* amorphous In-Ga-O with In:Ga = 2:1, O atom (bonded to 4 In; 3.28 Å from the defect) at an O vacancy (charge +2; the missing O was bonded to 3 In and 1 Ga; nearest metals Ga at 2.1 Å, In at 2.4 Å, In at 2.6 Å, Ga at 3.2 Å and In at 3.3 Å): LAK on r2SCAN geometries (remark: such values missed their lab check; a learned potential made the glass) nuclear quadrupole coupling constant C_Q of ¹⁷O 3.08 MHz
* bare W(110), reaction HfCl4 → HfCl3* + Cl* at a full inhibitor layer of iodoethane (bound by EtI → C2H4* + I* + ½ H2; 2.7 per nm²), less one molecule per cell,, 1.48 nm² cell, gas at 10 Pa: transition-state theory on r2SCAN+rVV10 (remark: not checked against measurements; a lower path may exist; from a constrained structure, not a true saddle; the inhibitors move aside, over an unknown barrier; the reference layer relaxed to a lower form; the top may be a constrained point on the way into the layer; with estimated vibrations) common logarithm of the net per-site reaction rate in s⁻¹ at 150 °C, competition from other reactions ignored -2.8, common logarithm of the net per-site reaction rate in s⁻¹ at 250 °C, competition from other reactions ignored 0.3, common logarithm of the net per-site reaction rate in s⁻¹ at 350 °C, competition from other reactions ignored 1.9
* indium monophosphide (F$\bar{4}$3m), embedded four-layer slab with hexagonal stacking on (111), both faces together, repeated every 55 Å: DFT (r2SCAN) (remark: not checked against measurements; a shift away from the gap comes only from the repetition) calculated band-gap shrinkage -0.002 eV, ΔE$_{VBM}$ (E$_{VBM}$ minus that of the perfect crystal) 0.019 eV, conduction band minimum relative to that of the pristine bulk 0.021 eV
* third transition state in the aqueous cleavage of the B-O bond of B(OH)2-OSi(OH)3 (a cluster model of borosilicate glass) by HF, 3 further explicit waters, etchant at 1 mol/L, associative path; at this point: B-O breaks: B3LYP-D4/C-PCM B(central)–O(leaving) bond length 1.919 Å, unsigned wavenumber of the imaginary mode 205 cm-1
* reaction of HfF$_4$ with Si$_2$H$_6$ to form Hf(SiH$_3$)F$_3$ and SiH$_3$F in the gas phase: transition-state theory with Eckart tunneling on PBE0-D3(BJ)//ωB97X-D3(BJ) (remark: not checked against measurements) log10 of the high-pressure-limit rate constant (cm³ molecule⁻¹ s⁻¹) at 100 °C -32.9, log10 of the high-pressure-limit rate constant (cm³ molecule⁻¹ s⁻¹) at 200 °C -28.9, log10 of the high-pressure-limit rate constant (cm³ molecule⁻¹ s⁻¹) at 300 °C -26.2, log10 of the high-pressure-limit rate constant (cm³ molecule⁻¹ s⁻¹) at 400 °C -24.3
* SiClI$_2$(a) → SiClI(a) + I(a) on the Si-terminated (112) face of the tetragonal polymorph of WSi$_2$: harmonic transition-state theory on rev-vdW-DF2 (remark: this method missed its lab check on barriers) decadic logarithm of the forward rate coefficient in s⁻¹ at 200 °C 12.6, decadic logarithm of the forward rate coefficient in s⁻¹ at 300 °C 12.5, decadic logarithm of the forward rate coefficient in s⁻¹ at 400 °C 12.5, common logarithm of the rate constant of the back reaction in s⁻¹ per site, at 300 °C and unit coverages 8.0
* C (Fd-3m), slip by 1/6[11-2] on (111), in the glide set, under 3% compressive strain along the plane's normal, counting the work against that constant stress: DFT (r2SCAN) length of the slip vector, b 1.453 Å
* low-density a-InGaZnO$_4$ model with ρ = 4.75 g·cm⁻³, In atom (bonded to 4 O; 3.59 Å from the defect) at an O vacancy holding one H (charge +1; as H on metal; the missing O was bonded to 2 In and 1 Ga; nearest metals Ga at 1.7 Å, In at 2.1 Å, Zn at 3.3 Å, In at 3.4 Å and In at 3.6 Å): DFT (r2SCAN) (remark: such values missed their lab check, which had only other elements; a learned potential made the glass; includes a lasting rearrangement of the glass) C_Q (e²qQ/h) of ¹¹⁵In -196 MHz, η$_Q$ 0.87
* 6-cation-layer free-standing (0001) slab of hexagonal wurtzite GaN (P63mc), 2×2 cell, with 3 × (F⁻ added on the positive face and H⁺ added on the negative face) per 35 Å² cell: r2SCAN on r2SCAN+rVV10 geometries (remark: not checked against measurements) surface energy per unit area (mean of both faces, relative to the crystal and free HF at 0 K) 0.10 J m⁻², energy relative to bulk wurtzite (P63mc) and isolated HF at 0 K 19.1 meV per cation, total-energy change per pair of compensating surface charges, relative to the bare film, with HF consumed (negative if favored) -4.666 eV
* cubic dysprosium sesquioxide, tungsten incorporated on the dysprosium sublattice, on the 8a site with 6 O neighbours at a mean 2.28 Å: r2SCAN with HSE06 band edges (remark: such peaks were too low in GaN) emission maximum assuming radiative hole capture by a center of charge +2 1.68 eV
* electron-attachment-induced OH loss from gas-phase BH(OH)$_2$ giving BH(OH)⁻: CCSD(T)//ωB97X-D3(BJ) (remark: not checked against measurements) thermodynamic energy threshold E$_{thr}$ at 0 K 6.23 eV
* gaseous Ta(SH), name: (sulfanyl)tantalum: r2SCAN-D4//ωB97X-D3(BJ) (remark: not checked against measurements; a ground state's spin is unsure) vertical ionization energy 7.08 eV, adiabatic IP 7.05 eV, E(neutral) − E(anion) with both at the neutral equilibrium geometry 0.86 eV, EA_ad 0.92 eV
* H at an interstitial site near the interface between (001)-oriented silicon and its SiO$_2$ overlayer in model 3, 8.3 Å into the Si from interface 1, bonded to 2 Si at charge +1, bonded to 1 Si at charge -1: hybrid DFT (HSE06) (remark: one site in one model; this method missed its lab check; includes rebonding) 1D configuration coordinate offset ΔQ, charge states +1/-1 4.8 amu^½ Å
* a-HfO$_2$/a-SiO$_2$ between TiN(001) electrodes with 1.7 extra O atoms per nm², mean line of the regular O atoms 3 to 5.5 Å from the metal in the amorphous SiO2 in a stack: PBEsol ΔSCF on r2SCAN geometries (remark: one small model of the interface; the oxide's binding energies are probably too high) E$_B$(O 1s) relative to E$_F$, calibrated to one measured peak 532.59 eV
* N on O's site in amorphous In-Ga-Zn oxide (In:Ga:Zn = 1:1:2), mean over sites, Fermi level at the conduction band minimum, against ½N2 and ½O2: DD-PBE0 (remark: a learned potential made the glass; not checked against measurements, and a related check on crystals missed) formation energy at charge +1 6.19 eV, formation energy at charge -1 3.25 eV
* α-aluminum(III) oxide, germanium-hydrogen pair (Ge$_{Al}$–H$_{i}$), charge -1, C3 symmetry: PBEsol at r2SCAN's lattice hydrogen–germanium bond distance in the defect center 1.508 Å
* copper(112) surface (Fm$\bar{3}$m), unreconstructed, vicinal to (111): RPBE on rescaled PBEsol geometries (remark: not checked against measurements) work function Φ 4.33 eV; vs expt.: work function = 4.53 eV (single crystal, (112) face, photoelectric yield)
* gaseous W(C6H6)2⁺, doublet, cation of: bis(benzene)tungsten: ωB97X-D3(BJ) zero-point energy correction 5.636 eV
* gaseous Si2H5⁺, singlet, cation of: disilanyl radical: ωB97X-D3(BJ) distance from central Si to ligand H 1.475 Å, d(Si–Si) 2.353 Å, H-Si-H angle (at the central atom) 112 degrees, H-Si-Si angle (at the central atom) 124 degrees
* aqueous cleavage of the Si-F bond of Si(OSiH3)2(OH)-F (a cluster model of fluorinated SiO2) by acid hydrolysis with H3O⁺, 3 further explicit waters, etchant at 1 mol/L, associative path: ωB97M-V/C-PCM//B3LYP-D4 (remark: this method missed its lab check; probably too high, as the hydronium must stay beside the bond) complexation free energy at 25 °C (reactant complex minus separated reactants) 44.0 kJ/mol, G(TS1) − G(separated reactants) for Si–O formation at 25 °C 74.3 kJ/mol, G(adduct intermediate) − G(separated reactants) at 25 °C 74.1 kJ/mol, relative Gibbs energy of TS2 (Si-F cleavage and H transfer, 25 °C, separated reactants = 0) 95.3 kJ/mol, G$_{rel}$ of the product complex (25 °C, reference: infinitely separated reactants) 74.8 kJ/mol
* amorphous Si$_3$N$_4$ with 4.3 NH$_2$ and 4.3 NH per 100 Å² versus amorphous SiO$_2$ with 4.1 OH per 100 Å², initial uptake of HfCl4 after the inhibitor trimethoxy(propyl)silane (100 Pa; a layer with a one-molecule gap in each cell wherever it stays), precursor at 10 Pa: transition-state theory on r2SCAN+rVV10 (no better than guessing on published processes) (remark: this method missed its lab check on sticking probabilities; first steps on ideal surfaces, not a film's selectivity; one patch of a glass that a learned potential made; the slab has a lower form; this approach missed its lab check on selectivity; uptake on Si3N4 may be too high) orders of magnitude by which the uptake rate on Si$_3$N$_4$ exceeds that on SiO$_2$ at 150 °C 0.0, orders of magnitude by which the uptake rate on Si$_3$N$_4$ exceeds that on SiO$_2$ at 250 °C 0.0, orders of magnitude by which the uptake rate on Si$_3$N$_4$ exceeds that on SiO$_2$ at 350 °C 0.0
* electron-induced dipolar dissociation of gaseous TiOI₂ into O⁻ and TiI₂⁺: r2SCAN-D4//ωB97X-D3(BJ) (remark: not checked against measurements) thermodynamic energy threshold E$_{thr}$ at 0 K 12.93 eV
* 8-formula-unit anatase TiO$_2$ cell containing 2 La_Ti and 2 F_O, lowest arrangement found, stress-free: r2SCAN+rVV10 (remark: this method missed its lab check; the rutile cell is partly reconstructed; the anatase cell is partly reconstructed; these methods wrongly put other TiO2 phases below rutile) relative energy (rutile = 0) -175.7 meV per formula unit
* amorphous In-Zn oxide (In:Zn = 1:3), O atom (bonded to 1 In and 3 Zn; 3.78 Å from the defect) at interstitial H (charge +1; as a hydroxyl; nearest metals Zn at 2.3 Å, In at 2.7 Å, Zn at 2.7 Å, Zn at 2.8 Å and In at 2.8 Å): DFT (r2SCAN) (remark: not checked against measurements; a learned potential made the glass; without the cell's charged background, about 0.2 eV higher per unit of positive charge; with the core hole its sign may differ) initial-state O 1s core-level binding energy shift relative to the O average in the defect-free film -0.10 eV, initial-state oxygen 1s core-electron binding energy minus that of the same atom without the defect 0.14 eV
* C$_6$H$_6$⁺ + Mo(CO) + 2e⁻ fragmentation channel of gas-phase Mo(C$_6$H$_6$)(CO) under electron impact: ωB97M-V//ωB97X-D3(BJ) (remark: not checked against measurements; the double hybrid and the other functionals disagree) thermodynamic energy threshold E$_{thr}$ at 0 K 11.78 eV
* MgF$_2$(110) surface, ligand transfer F* + Hhfac → hfac* + HF, which hands hfac to a top Mg atom (originally bonded to 5 F), 1.58 nm² cell: r2SCAN+rVV10 (remark: the product has a lower form) length of the newly formed O-Mg bond in the product 1.95 Å
* Ru$_2$B$_3$ (P6$_3$/mmc): r2SCAN+rVV10//rev-vdW-DF2 (remark: not checked against measurements) formation enthalpy -0.36 eV per atom
* Si(100)-(2×1) with H-Si-Si-H surface dimers (one H per dimer atom), (1,3-cyclohexadiene)(p-cymene)ruthenium adsorbed, 1.18 nm² cell, gas at 10 Pa: transition-state theory on rev-vdW-DF2//r2SCAN+rVV10 (remark: not checked against measurements; crowded by its periodic images) log10 of the equilibrium fractional coverage by the intact molecule at 250 °C, ignoring reactions -8.0
* reaction Ru(tmm)(CO)3(g) + 4 NH3(g) → Ru(s) + 4 HCN(g) + 3 CO(g) + 7 H2(g), tmm: trimethylenemethane: optB88-vdW//rev-vdW-DF2 (remark: this method missed its lab check, putting depositions too far uphill) ZPE-uncorrected reaction energy (electronic energies only) 10.34 eV, Gibbs free energy of reaction at 200 °C and 1 bar partial pressure of each gas 2.76 eV, Gibbs free energy of reaction at 300 °C and 1 bar partial pressure of each gas 1.54 eV, Gibbs free energy of reaction at 400 °C and 1 bar partial pressure of each gas 0.31 eV
* N$_2$(a) → 2 N(a) over Mo(110) predosed with F to 10.7 atoms/nm², 1.12 nm² cell: r2SCAN+rVV10//rev-vdW-DF2 (remark: the same calculation in rev-vdW-DF2 missed its lab check on clean surfaces' barriers; the layer rearranges into a higher form than its reference, and a lower one may exist; the layer has a lower arrangement that the search missed) energy barrier for the surface reaction from the adsorbed initial state 0.87 eV, E$_{TS}$ − E(separately adsorbed products) 2.82 eV
* Al(N(CH$_3$)$_2$)F$_2$/Al$_3$Ti(110) (Al-terminated): detailed balance with unit sticking on RPBE//rev-vdW-DF2 (remark: the same calculation in rev-vdW-DF2 missed its lab check on binding energies) log10(k$_{des}$/s⁻¹) at 200 °C 2.8, log10(k$_{des}$/s⁻¹) at 300 °C 5.5, log10(k$_{des}$/s⁻¹) at 400 °C 7.3
* the aqueous cleavage of the B-O bond of B(OH)2-OSi(OH)3 (a cluster model of borosilicate glass) by HF with HCl, 3 further explicit waters, etchant at 1 mol/L, its parts already together, associative path: ωB97M-V/SMD//B3LYP-D4 (remark: this method missed its lab check; in ωB97M-V/SMD it lies below a neighboring minimum, so is no barrier from that side) ΔG‡(TS2, H transfer) measured from the separated reactants at 25 °C 19.7 kJ/mol